Simulation summary

formula & symmetry & case & theory & average volume per atom [Å^3/atom] & expt. \\
\hline
hexagonal CoS (cobalt sulfide) & P63mc & - & DFT (r2SCAN) & 17.9 & CoS (P63/mmc): volume = 12.66 Å³/atom (diffraction) \\
orthorhombic InAlSnO4 (indium aluminum tin oxide) & Pnma & - & r²SCAN+rVV10 & 13.9 & - \\
InAlN2 & P3m1 & no spin & r²SCAN+rVV10 & 12.8 & - \\
monoclinic CaZn3Fe8O16 (calcium zinc iron oxide) & C2 & - & r²SCAN+U & 11.0 & - \\
LaP2 & P21/c & no spin & r²SCAN+rVV10 & 22.7 & LaP2 (Cc): volume = 22.77 Å³/atom (diffraction) \\
monoclinic HfGe4Bi5 & Pm & - & r²SCAN+rVV10 & 27.8 & - \\
rhombohedral LiMgTiSbO6 & R3 & - & r²SCAN+U & 10.7 & - \\
orthorhombic BiIrO3 (bismuth iridium oxide) & Pnma & - & r²SCAN+rVV10 & 12.2 & - \\
orthorhombic Sc2Ti7Mo3N15 (scandium titanium molybdenum nitride) & Cmc21 & no spin & DFT (r2SCAN) & 10.5 & - \\
cubic Bi2O3 (bismuth oxide) & I-43d & - & DFT (r2SCAN) & 21.9 & Bi2O3 (P-421c): volume = 16.91 Å³/atom (diffraction) \\
triclinic DyAl2PBr6 & P-1 & - & r²SCAN+rVV10 & 30.7 & - \\
monoclinic KZn2Po2 & C2/m & - & DFT (r2SCAN) & 34.7 & - \\
rhombohedral Fe3RhGe4 (iron rhodium germanide) & R3 & - & DFT (r2SCAN) & 13.4 & - \\
trigonal W10O3N15 & P3m1 & - & hybrid DFT (HSE06) & 10.4 & - \\
tetragonal Na2V2(PO4)(SO4)F3 & P42/m & - & r²SCAN+U & 12.8 & - \\
orthorhombic ZnFeMoO4 (zinc iron molybdenum oxide) & Imma & - & r²SCAN+U & 11.4 & - \\
orthorhombic intermetallic TaRhZn & Cmcm & - & DFT (r2SCAN) & 14.9 & - \\
triclinic La2NiInO6 (lanthanum nickel indium oxide) & P-1 & - & r²SCAN+U & 12.8 & - \\
Cu2TaO4 & I41/amd & - & DFT (r2SCAN) & 12.6 & - \\
orthorhombic ScGaSb2 (scandium gallium antimonide) & Pmm2 & - & r²SCAN+rVV10 & 26.9 & - \\
cubic Cr3AlC (chromium aluminum carbide) & Pm-3m & - & DFT (r2SCAN) & 12.3 & - \\
tetragonal intermetallic CoPdSn & P4/nmm & - & DFT (r2SCAN) & 16.5 & - \\
tetragonal intermetallic ZrNiAg2 & P4/nmm & - & DFT (r2SCAN) & 16.6 & - \\
orthorhombic BaPbZr2O6 (barium lead zirconium oxide) & Imm2 & - & DFT (r2SCAN) & 14.8 & - \\